Simulation summary

AlBCaO$_{4}$ in Ccc2 by DFT (r2SCAN) => cell volume per atom 12.9 A^3/atom; vs expt.: volume = 12.89 Å³/atom (diffraction)
NaPtAlO4 in Imma by r2SCAN+rVV10 => cell volume per atom 11.0 A^3/atom
Li$_{2}$N$_{2}$Sn in P$\bar{3}$m1 by DFT (r2SCAN) => cell volume per atom 10.0 A^3/atom
Al$_{2}$MgN$_{4}$Si in Pmn2$_{1}$ by DFT (r2SCAN) => cell volume per atom 10.5 A^3/atom
Fe$_{5}$Mn$_{2}$ in P$\bar{1}$ by DFT (r2SCAN) => cell volume per atom 12.4 A^3/atom
Pt$_{2}$Se$_{3}$ in R$\bar{3}$m by optB86b-vdW => cell volume per atom 20.2 A^3/atom
Ag$_{2}$GeTe$_{4}$Zn in I$\bar{4}$ by hybrid DFT (HSE06) => cell volume per atom 30.8 A^3/atom
Cu$_{2}$ScSi$_{2}$ in I4/mmm by DFT (r2SCAN) => cell volume per atom 14.5 A^3/atom
Cu$_{2}$HgSSe$_{2}$ in Cmc2$_{1}$ by DFT (r2SCAN) => cell volume per atom 21.8 A^3/atom
Al$_{4}$Ba$_{6}$O$_{15}$Y$_{2}$ in P2/c by DFT (r2SCAN) => cell volume per atom 15.7 A^3/atom
B$_{6}$BrK$_{3}$O$_{10}$ in R3m by r2SCAN+rVV10 => cell volume per atom 12.8 A^3/atom; vs expt.: volume = 13.12 Å³/atom (296 K, diffraction)
Sb$_{2}$SnTe$_{4}$ in R$\bar{3}$m by r2SCAN+rVV10 => cell volume per atom 32.7 A^3/atom; vs expt.: volume = 31.94 Å³/atom (diffraction)
LiMgAl2 in Fm-3m by DFT (r2SCAN) => cell volume per atom 17.8 A^3/atom
Cd$_{2}$PPb$_{2}$Sb$_{3}$ in C2 by r2SCAN+rVV10 => cell volume per atom 33.4 A^3/atom
auricupride (AuCu$_{3}$) by DFT (r2SCAN) => cell volume per atom 13.0 A^3/atom; vs expt.: volume = 13.08 Å³/atom (diffraction)
Ag3BiTe3 in R-3 by DFT (r2SCAN) => cell volume per atom 28.8 A^3/atom
IrMo$_{3}$ in Pm$\bar{3}$n by DFT (r2SCAN) => cell volume per atom 15.3 A^3/atom
CuKO$_{2}$ in Cmcm by DFT (r2SCAN) => cell volume per atom 17.3 A^3/atom; vs expt.: volume = 17.33 Å³/atom (diffraction)
GeNb$_{3}$ in P4$_{2}$/n, non-spin-polarized by DFT (r2SCAN) => cell volume per atom 17.5 A^3/atom; vs expt.: GeNb3 (Pm-3n): volume = 17.25 Å³/atom (diffraction)
Ba$_{3}$O$_{7}$Sr$_{4}$ in Immm by DFT (r2SCAN) => cell volume per atom 19.0 A^3/atom
Hg$_{2}$P$_{2}$O$_{7}$·2H$_{2}$O in P$\bar{1}$ by r2SCAN+rVV10 => cell volume per atom 10.8 A^3/atom; vs expt.: volume = 11.19 Å³/atom (diffraction)
CuFe in P4/mmm by DFT (r2SCAN) => cell volume per atom 11.8 A^3/atom
BaF$_{5}$La in C2/c by r2SCAN+rVV10 => cell volume per atom 16.2 A^3/atom
AlO$_{3}$V in P$\bar{1}$ by r2SCAN+U => cell volume per atom 10.4 A^3/atom
FeMn$_{2}$MoO$_{6}$ in P1 by r2SCAN+U => cell volume per atom 11.0 A^3/atom
GdMoO$_{6}$Sr$_{2}$ in P2$_{1}$/c by hybrid DFT (HSE06) => cell volume per atom 14.1 A^3/atom
rutile O$_{2}$Ta by DFT (r2SCAN) => cell volume per atom 11.7 A^3/atom; vs expt.: O2Ta (I41/a): volume = 11.31 Å³/atom (diffraction)
L12 GeNi$_{3}$ by DFT (r2SCAN) => cell volume per atom 11.0 A^3/atom
I$_{2}$S$_{3}$Tl$_{8}$ in C2/m by r2SCAN+rVV10 => cell volume per atom 35.0 A^3/atom
BiGd$_{3}$O$_{3}$ in C2/m by DFT (r2SCAN) => cell volume per atom 19.6 A^3/atom
CoC6H2O4N2·4H2O in C2/c by r2SCAN+rVV10 => cell volume per atom 9.1 A^3/atom; vs expt.: volume = 9.51 Å³/atom (100 K, diffraction)
H$_{7}$Sc$_{4}$ in P$\bar{4}$3m by DFT (r2SCAN) => cell volume per atom 9.8 A^3/atom